DFT (PBE) gives hexagonal Ba3SSe2 [No. 187] a formation enthalpy of -2.00 eV/atom. DFT (LDA) predicts that trigonal Mo4S2SeTe5 [No. 156] has a formation enthalpy of -0.46 eV/atom. rev-vdW-DF2 gives rhombohedral ReSSe [No. 160] a formation enthalpy of -0.25 eV/atom. r2SCAN+rVV10 gives Co2HfWO8 [Amm2] (remark: not the ground state; doubtful: it includes the strain energy of another functional's geometry) a formation enthalpy of -1.98 eV/atom. PW91 gives HfSnS2Se2 [C2] (remark: doubtful: it includes the strain energy of another functional's geometry) a formation enthalpy of -0.70 eV/atom. DFT (PBEsol) predicts that tetragonal TaNbS5 [No. 107] has a formation enthalpy of -0.49 eV/atom. MACE-MPA-0 (machine-learned potential) gives tetragonal ZrGeSi2O8 [No. 82] a formation enthalpy of -2.58 eV/atom. SevenNet-l3i5 (machine-learned potential) gives cubic perovskite KPbBr3 [Pm-3m] a formation enthalpy of -1.29 eV/atom. rSCAN gives cubic cobalt monosilicide [No. 225] a formation enthalpy of 0.31 eV/atom. Experiment gives CoSi (P213) a formation enthalpy of -100.4 kJ/mol, or -0.5203 eV/atom (298 K). PET-MAD-S 1.6 (machine-learned potential) predicts that monoclinic PdPtSe2 [No. 12] (remark: doubtful: it includes the strain energy of another functional's geometry) has a formation enthalpy of -0.27 eV/atom. DFT (r2SCAN) predicts that tetragonal Cs3BrI2 [No. 139] has a formation enthalpy of -1.97 eV/atom. PET-OMat-S (machine-learned potential) gives TaTiSe2Te2 [P3m1] (remark: doubtful: it includes the strain energy of another functional's geometry) a formation enthalpy of -0.68 eV/atom. PW91 gives Pb2TiSiO6 [Fm-3m] (remark: doubtful: it includes the strain energy of another functional's geometry) a formation enthalpy of -2.08 eV/atom. DFT (LDA) gives KBiS2 [R-3m] a formation enthalpy of -0.92 eV/atom. DFT (PBE) gives rutile hafnium dioxide [No. 136] a formation enthalpy of -3.44 eV/atom. When HfO2 (phase not stated) is measured, the formation enthalpy is -271.5 kcal/mol (298 K). DFT (PBEsol) gives AuCu3-type YSn3 [Pm-3m] a formation enthalpy of -0.52 eV/atom. As measured, it has a formation enthalpy of -209.2 kJ/mol (calorimetry). DFT (PBEsol) gives rhombohedral lithium bismuthate [No. 167] (remark: doubtful: it includes the strain energy of another functional's geometry) a formation enthalpy of -1.24 eV/atom. DFT (PBE) predicts that tetragonal ZrCo2H4 [No. 88] has a formation enthalpy of -0.21 eV/atom. LAK gives trigonal Ge3C [No. 156] a formation enthalpy of 0.58 eV/atom. DFT (PBEsol) gives orthorhombic Sn2GeC [No. 24] a formation enthalpy of 0.54 eV/atom. DFT (PBEsol) gives Al6S7 [P21/m] a formation enthalpy of -0.88 eV/atom. DFT (PBE) predicts that Ge2NBr [Pmn21] (remark: doubtful: it includes the strain energy of another functional's geometry) has a formation enthalpy of -0.05 eV/atom. MACE-MPA-0+D3(BJ) (machine-learned potential) gives monoclinic Ca2TiPtO6 [No. 12] a formation enthalpy of -2.56 eV/atom. rVV10 gives trigonal Pt3SSe5 [No. 156] (remark: doubtful: it includes the strain energy of another functional's geometry) a formation enthalpy of -0.35 eV/atom.